Calculated properties

Ba3HfTi2O9 in Pmm2, +1.6% biaxial strain in the (001) plane by r2SCAN -> average volume per atom 14 Å3/atom
PtAs2 in Pa-3 by PBE -> average volume per atom 19 Å3/atom; vs experiment: volume = 17.71 Å³/atom (diffraction)
SiGe7 in Amm2, uniaxially strained by +1% along [010] by PET-MAD-S 1.6 (machine-learned potential) -> average volume per atom 23 Å3/atom
Sn3Si7 in R3m by r2SCAN -> average volume per atom 24 Å3/atom
rock-salt thulium mononitride by MACE-MPA-0 (machine-learned potential) -> average volume per atom 14 Å3/atom; vs experiment: volume = 13.90 Å³/atom (diffraction)
Mo2S3Te in P-3m1, P3m1-ordered, unlike-pair fraction 5% by rev-vdW-DF2 -> average volume per atom 20 Å3/atom
SnGeO4 in P-42_1m by rigid-ion Morse (force field) -> average volume per atom 11 Å3/atom
CrWN2 in P-3m1, uniaxially strained by -1% along [0001] by PBEsol (remark: doubtful) -> average volume per atom 9 Å3/atom
cassiterite (tin(IV) oxide), uniaxially strained by +2% along [100] by PBEsol -> average volume per atom 12 Å3/atom; vs experiment: unstrained SnO2 (P42/mnm): volume = 11.91 Å³/atom (diffraction)
CoPd2NiGe4 in Pm, -1% (001) biaxial strain by PBEsol -> average volume per atom 14 Å3/atom
MgZnO2 in P-6m2 by r2SCAN -> average volume per atom 11 Å3/atom
Ag4CuNiSn2 in Pm, -2.4% (001) biaxial strain by PBE -> average volume per atom 17 Å3/atom
Na3SbS4 in I-43m, -2% uniaxial strain along [111] by MACE-MPA-0+D3(BJ) (machine-learned potential) -> average volume per atom 22 Å3/atom; vs experiment: unstrained Na3SbS4 (P-421c): volume = 23.39 Å³/atom (diffraction)
ScAlSi2O7 in C2, +0.75% (100) biaxial strain by rigid-ion Morse (force field) -> average volume per atom 11 Å3/atom
RuCoNiSi6 in P3m1, +2% (0001) biaxial strain by PBEsol -> average volume per atom 14 Å3/atom
Ba2TiSnO6 in Pmm2 by rigid-ion Morse (force field) (remark: doubtful) -> average volume per atom 13 Å3/atom